Computed values

Within revPBE, AgCuBr2 (space group R3m) (+0.75% uniaxial strain along [0001]) is found to have a mean electron mass of 0.21 electron masses.
A sheet of PtSnS4 was studied in GGA-PBEsol, where its electron affinity equals 4.91 eV.
A15 Mo₃Ga (+2.4% biaxial strain in the (110) plane) was studied in PET-OMAD-S (machine-learned potential), where its volume equals 15.2 Å³ per atom. In experiments on unstrained Mo3Ga (Pm-3n), the volume is 15.05 Å³/atom (35 K, diffraction).
Within GGA-PBEsol, hexagonal AlB₂ (aluminum diboride) (space group #191) (on the lattice of MgB2) is found to have a lowest optical phonon at the zone centre (negative if imaginary) of 200.9 cm⁻¹.
hexagonal Pb₂Bi (space group #191) was studied in SevenNet-0 (machine-learned potential), where its energy of formation equals 0.04 eV per atom.
SnGe (space group R-3m) was studied in GGA-PBEsol, where its energy of formation equals 0.11 eV per atom.
rhombohedral ordered ScIn₀.₅Ga₀.₅O₃ (space group #146) was studied in MACE-MPA-0 (machine-learned potential), where its bulk modulus equals 162 GPa.
Within GGA-PBEsol, SnGe7 (space group R3) (+1.2% biaxial strain in the (0001) plane) is found to have a density of states within about 0.2 eV of the Fermi level of 0.271 states/eV per atom.
RuWO5 (space group I4mm) was studied in GGA-PBEsol (remark: doubtful), where its lattice constant c equals 8.663 Å.
Ni2Al5 (space group R-3m) (+1.6% biaxial strain in the (0001) plane) was studied in LAK, where its density of states within about 0.2 eV of the Fermi level equals 0.339 states/eV per atom.
rhodochrosite (MnCO3) (space group R-3c) (-1.5% biaxial strain in the (10-10) plane, other dimensions held) was studied in GGA-PBE, where its largest spin moment on one atom equals 4.375 μB, its energy relative to the unstrained cell equals 3.861 meV/atom and its mean in-plane stress, positive in tension equals -3.582 GPa. Experiment gives unstrained MnCO3 (calcite, R-3c) an ordered moment of 5 μB (for Mn).
rhombohedral ordered InSe₀.₅S₀.₅ (space group #160) was studied in PBE+D3(BJ), where its hole mass (harmonic mean over directions) equals 0.209 m_e, its shear modulus (Hill average) equals 15.96 GPa, its Young's modulus (Hill average) equals 40.30 GPa, its elastic constant C11 equals 69.53 GPa and its elastic constant C12 equals 22.40 GPa.
Within CHGNet 0.3.0 (machine-learned potential), tetragonal ordered KBr₀.₅I₀.₅ (space group #123) (+6.75% shear strain between [100] and [001]) is found to have an energy relative to the unstrained cell of 0.087 meV/atom and a shear stress of 0.013 GPa.
cubic ordered Mg₀.₇₅Cd₀.₂₅O (space group #221) (+2% biaxial strain in the (001) plane, other dimensions held) was studied in PET-OMAD-S (machine-learned potential), where its energy relative to the unstrained cell equals 8.676 meV/atom and its mean in-plane stress, positive in tension equals 6.171 GPa.
Within GGA-PBEsol, tetragonal Bi₂FeAlO₆ (space group #123) (at 4.5 GPa) is found to have a volume of 10.5 Å³ per atom.
Within PBE+D4, monoclinic ordered Mg₀.₂₅Cd₀.₂₅Zn₀.₅O (space group #8) (+1% biaxial strain in the (001) plane) is found to have a hole mass (harmonic mean over directions) of 0.532 m_e.